Simulation summary

crystal  space group  case  method  remark  volume [Å³/atom]  experimental value
VRh  P2/m  -  PET-OMat-S (machine-learned potential)  -  13.7  VRh (P4/mmm): volume = 13.58 Å³/atom (diffraction)
ZrSnSe₄  P2/m  -  rVV10  -  27.1  -
SrTa2O6  C2/m  -  r2SCAN+D3(BJ)+SOC  -  14.5  SrTa2O6 (Pnma): volume = 13.12 Å³/atom (diffraction)
ScTiCo₂  I4/mmm  -  DFT-PBEsol  -  13.6  -
Zr3N2  R-3m  -  r2SCAN+SOC  -  14.6  -
Cd3HgZn2Se6  Cm  -  Stillinger-Weber (force field)  -  26.0  -
Be4SeO3  P-43m  -  PET-OMat-S (machine-learned potential)  -  9.4  -
MoSbF₆  R3̄  -  r2SCAN+rVV10  -  14.8  -
BSiPN₄  R3  ε_biax = +3% in the (101̄0) plane  PET-MAD-S 1.6+D3(BJ) (machine-learned potential)  -  12.2  -
MnSnF₆  P1̄  -  HISS  -  16.3  MnSnF6 (R-3): volume = 14.93 Å³/atom (diffraction)
Mg2Cd2S3Se  P3m1  -  DFT-r2SCAN  -  24.9  -
KNa₂PO₄  I4̄2m  -  PBEsol+D3(BJ)  -  13.2  -
PbBe₄SSe₄  I4̄m2  -  DFT-PBEsol  -  19.3  -
cubic lanthanum oxyfluoride  F4̄3m  -  OFR2  -  15.4  LaOF (R-3m): volume = 15.96 Å³/atom (diffraction)
TiRu₂Sb  P4/mmm  -  MS2  -  15.3  -
Na₄GaCl₅  C2/m  -  DFT-PBEsol  -  22.9  -
Y2CuPt  Fm-3m  -  DFT-r2SCAN  -  20.9  -
α-zinc dichloride  -  -  MS-B86bl  doubtful: it relaxed to a cell whose proportions differ from the given one's by over 8%  30.7  ZnCl2 (P21/c): volume = 25.10 Å³/atom (diffraction)
Zn₃CdAs₄P₄  P1  -  r2SCAN+rVV10  -  20.5  -
CsInTe₂  C2  -  SOGGA  -  48.7  CsInTe2 (C2/c): volume = 42.56 Å³/atom (293 K, diffraction)
In₃Ga₃AlAs₇  R3m  -  SevenNet-l3i5 (machine-learned potential)  -  26.3  -
Si₂SO₃  C2  -  DFT-r2SCAN  -  16.6  -
InGaP₂  C2/m  -  MS-B86bl  -  18.8  -
TlInCd₂F₄Cl₂  I4mm  -  DFT (LDA)  -  19.6  -